First-principles data

tetragonal zirconium(IV) oxide, (100) surface plane, slab thickness = 7.2 Å; DFT-PBEsol; ionization energy: 6.08 eV
dipotassium sodium aluminum hexafluoride (K2NaAlF6) in Fm-3m, (110) surface plane, slab thickness = 8.6 Å; DFT (r2SCAN); ionization energy: 7.90 eV
hexagonal cadmium(II) telluride, (10-10) surface plane, slab thickness = 8.1 Å; revPBE; ionization energy: 5.29 eV; vs lab value: CdTe (F-43m): ionisation energy 5.9 eV (photoemission threshold)
zinc-blende GaN in F-43m, (110) surface, 9.5 Å film; DFT-PBEsol; ionization energy: 5.85 eV; vs lab value: GaN (P63mc): ionisation energy 7.5 eV (p-type; sum of electron affinity and band gap)
GST-124 (GeSb2Te4) in R3m, two-dimensional crystal, 1-layer slab; DFT (LDA) (remark: doubtful); ionization energy: 4.70 eV
In2AlAs3 in I-4m2, (100) surface plane, slab thickness = 4.2 Å; DFT-PBE; ionization energy: 5.16 eV
Ga2AlPAs2 in I-4m2, (100) surface, 4.0 Å film; HSE06@PBE; ionization energy: 5.84 eV
CdHgBr4 in C2/m, two-dimensional crystal, 1-layer slab; HSE06@PBE; ionization energy: 7.78 eV
zinc-blende MgSe in F-43m, (110) surface, 12.6 Å film; DFT (r2SCAN); ionization energy: 6.50 eV
stishovite (silicon(IV) oxide), (001) surface plane, slab thickness = 4.0 Å; hybrid DFT (HSE06); ionization energy: 8.08 eV; vs lab value: SiO2 (amorphous): ionisation energy 9.4 eV
GaAlP2 in R3m, (11-20) surface, 7.8 Å film; DFT-PBE; ionization energy: 5.58 eV
zinc blende indium monophosphide, (110) surface plane, slab thickness = 12.6 Å; DFT-PBEsol; ionization energy: 5.20 eV; vs lab value: ionisation energy 5.69 eV ((110) face, photoelectric threshold)
LaSO in Cmce, (110) surface plane, slab thickness = 8.1 Å; DFT (LDA); ionization energy: 3.67 eV
silver sesquioxide (Ag2O3) in Fdd2, (010) surface plane, slab thickness = 9.7 Å; DFT (r2SCAN); ionization energy: 6.78 eV
HfZr2TiO8 in Cmmm, (010) surface plane, slab thickness = 6.8 Å; DFT-PBE; ionization energy: 7.30 eV
MgZnO2 in R-3m, (11-20) surface plane, slab thickness = 6.0 Å; PBE+D3; ionization energy: 4.95 eV
magnesium difluoride (MgF2), film with its surfaces parallel to the (100) planes, ca. 9 Å thick, outermost fluorine exchanged for chlorine; HSE06@PBE; ionization energy: 8.22 eV
ScBS3 in I-4m2, (100) surface plane, slab thickness = 3.4 Å; DFT-PBE; ionization energy: 5.58 eV
Sb4Te5S, two-dimensional crystal; DFT-PBE; ionization energy: 4.99 eV
MgZn5O6 in P31m, (10-10) surface plane, slab thickness = 14.6 Å; PBE+D3; ionization energy: 6.29 eV
R-diniobium pentoxide, (110) surface plane, slab thickness = 3.7 Å; DFT-PBEsol; ionization energy: 6.78 eV; vs lab value: Nb2O5 (phase not stated): ionisation energy 7.79 eV
tetragonal magnesium dihydride, (001) surface plane, slab thickness = 9.0 Å; DFT (r2SCAN); ionization energy: 5.76 eV
AlBNP in P3m1, (11-20) surface plane, slab thickness = 9.5 Å; DFT-PBE; ionization energy: 5.04 eV
CsKBr2 in P-3m1, (11-20) surface plane, slab thickness = 7.1 Å; DFT-PBEsol; ionization energy: 5.44 eV